{"compound": "cubic Ag3 Se4 Tl1 V1", "space_group": "P-43m", "method": "r²SCAN+rVV10", "cell volume per atom [A^3/atom]": 27.8}
{"compound": "Ba3Te2O9", "space_group": "R-3c", "method": "r2SCAN meta-GGA", "cell volume per atom [A^3/atom]": 15.3, "measured": "Ba3Te2O9 (P63/mmc): volume 15.19 Å³/atom (diffraction)"}